When SrPdCu4 (P-6m2) is calculated with r2SCAN, the volume is 16 Å³ per atom.
When MgLaNi2Sb2 (P-3m1) is calculated with LDA, the density of states within about 0.2 eV of the Fermi level is 0.539 states/eV per atom.
We ran WC on PbSiO3 (Pm-3m) and found that its electron effective mass is 0.31 electron masses.
When InAuSb (F-43m) is calculated with r2SCAN, the formation energy is -0.1 eV per atom.
When Cs2SiS3 (C2/m) (+3% uniaxial strain along [100]) is calculated with PBEsol, the volume is 33 Å³ per atom.
We ran PBEsol on Cd5Mg3S7Te (Cm) and found that its volume is 25 Å³ per atom.
When SrNiPdSi (P-3m1) is calculated with PBEsol, the volume is 19 Å³ per atom.
We ran HSE06+D3 on C3H12GaN (R3m) and found that its volume is 9 Å³ per atom. Experimentally, it has a volume of 9.78 Å³/atom (150 K, diffraction).
When B1 ScN (+1.5% biaxial strain in the (110) plane) is calculated with r2SCAN, the volume is 12 Å³ per atom. Experimentally, unstrained ScN (Fm-3m) has a volume of 11.46 Å³/atom (diffraction).
We ran PET-OMat-S+D3(BJ) (machine-learned potential) on ordered Ta1.5Nb0.5O5 (P1) (+3% uniaxial strain along [100]) and found that its energy relative to the unstrained cell is 5.420 meV/atom and its uniaxial stress, positive in tension is 4.720 GPa.
When Mo2SbTe3 (P-3m1) is calculated with BEEF-vdW, the calculated band gap is 0.0 eV.
When MoNi4 (R-3m) (on the lattice of MoPd4) is calculated with r2SCAN, the mean distance to the nearest neighbour is 2.714 Å and the mean distance from the Ni site to its 12 nearest neighbours is 2.763 Å.